{"compound": "Pb5OS4", "space_group": "I4/mmm, no. 139", "method": "MACE-MPA-0 (machine-learned potential)", "lowest optical phonon at the zone centre (negative if imaginary) [cm⁻¹]": -169.4}
{"compound": "Cd2VPO7", "space_group": "P21, no. 4", "method": "PBE+U", "largest spin moment on one atom [μB]": 0.000}
{"compound": "Nb4WSi5", "space_group": "R-3m, no. 166", "system": "in the Hf4WSi5 lattice", "method": "r2SCAN+SOC", "density of states within about 0.2 eV of the Fermi level [states/eV per atom]": 0.670}
{"compound": "VSe2", "system": "isolated sheet", "method": "PBEsol", "lowest optical phonon at the zone centre (negative if imaginary) [cm⁻¹]": 122.4}
{"compound": "Pb2ZrSnO6", "space_group": "P4mm, no. 99", "system": "(110) biaxial strain, ε = +0.5%", "method": "PET-MAD-S 1.6 (machine-learned potential)", "volume [Å³ per atom]": 14}
{"compound": "ordered LaCl1.5I1.5", "space_group": "Amm2, no. 38", "system": "+0.75% uniaxial deformation along [100]", "method": "PBE+D3(BJ)", "lowest optical phonon at the zone centre (negative if imaginary) [cm⁻¹]": 53.02, "mean electronic relative permittivity": 5.055}
{"compound": "Ta2Co", "space_group": "I4/mcm, no. 140", "system": "(001) biaxial strain, ε = -1%", "method": "SevenNet-l3i5 (machine-learned potential)", "volume [Å³ per atom]": 15, "lab value": "unstrained Ta2Co (I4/mcm): volume 15.49 Å³/atom (diffraction)"}
{"compound": "Sr2CaMn3O6", "space_group": "Fmmm, no. 69", "method": "PBE+U", "lattice constant a [Å]": 9.381, "lattice constant b [Å]": 11.53, "lattice constant c [Å]": 13.64}
{"compound": "PtCu6", "space_group": "R-3m, no. 166", "system": "(0001) biaxial strain, ε = -2%", "method": "PBEsol", "density of states within about 0.2 eV of the Fermi level [states/eV per atom]": 0.320, "energy relative to the unstrained cell [meV/atom]": 11.59, "mean in-plane stress, positive in tension [GPa]": -8.019}
{"compound": "orthorhombic ZnSb", "system": "external pressure of 6 GPa", "method": "LDA", "remark": "doubtful: the k-points may have missed a band edge, or a crossing of bands", "computed smallest direct gap [eV]": 0.713}
{"compound": "Ga5AlP3As3", "space_group": "Pmm2, no. 25", "system": "+2% uniaxial deformation along [001]", "method": "PBEsol", "computed band gap [eV]": 1.1}
{"compound": "wurtzite AlSb", "method": "PBE", "mean electron effective mass [electron masses]": 0.15, "lab value": "AlSb (F-43m): electron mass 0.3 m_e (optical)"}
{"compound": "Cu4O3", "space_group": "I41/amd, no. 141", "method": "LDA", "density of states within about 0.4 eV of the Fermi level [states/eV per atom]": 0.470, "spin polarisation near the Fermi level [%]": 2.84, "largest spin moment on one atom [μB]": 0.145, "lab value": "ordered moment 0.46 μB (single crystal, for Cu, single-crystal neutron diffraction)"}
{"compound": "AuNi3", "space_group": "Pm-3m, no. 221", "method": "LAK", "remark": "doubtful: it includes the strain energy of another functional's geometry", "formation energy [eV per atom]": 0.1}
{"compound": "Mo4SSe6Te", "space_group": "Pm, no. 6", "method": "GFN1-xTB (tight binding)", "remark": "doubtful: it relaxed to a cell whose proportions differ from the given one's by over 8%", "volume [Å³ per atom]": 20}
{"compound": "Cs2PdF6", "space_group": "Fm-3m", "system": "on the lattice of Rb2PdF6", "method": "SevenNet-0+D3(BJ) (machine-learned potential)", "remark": "without LO-TO splitting", "highest zone-center phonon frequency [cm⁻¹]": 590}